Computed values

r²SCAN+D3(BJ) gives C52H46O4 in P-1, No. 2 (remark: doubtful: the cell isn't fully relaxed) a hole mass (harmonic mean over directions) of 2.304 m_e. LDA gives C15 TaV2 a volume of 14 Å³/atom. Experimentally, it has a volume of 15.29 Å³/atom (diffraction). LDA predicts that BS in Fmm2 (remark: doubtful) has an electron effective mass of 0.58 m_e. TASK predicts that C6H6Cl6FeO9Ru2 in P-1, No. 2 (at 1.5 GPa) has a magnetic moment of 0.1 μB/atom. r²SCAN+SOC predicts that Ti4VIn3 in I4/mmm has a density of states within about 0.2 eV of the Fermi level of 0.573 states/eV per atom. r²SCAN gives tetragonal SrSnO3 in I4/mcm (+1.5% biaxial strain in the (001) plane) an energy relative to the unstrained cell of 4.910 meV/atom and a mean in-plane stress, positive in tension of 4.166 GPa. PBEsol+DMFT predicts that calcium cobalt germanide (CaCo2Ge2) in I4/mmm, No. 139 has a largest lasting moment of a d shell in the paramagnet of 0.121 μB, a largest instantaneous moment of a d shell of 1.392 μB and a mass enhancement of the quasiparticles of 1.296. PBEsol+DMFT gives scandium silver vanadium sulfide (Sc3Ag3VS8) in R-3m, No. 166 a largest lasting moment of a d shell in the paramagnet of 1.294 μB, a largest instantaneous moment of a d shell of 2.008 μB and a mass enhancement of the quasiparticles of 2.090.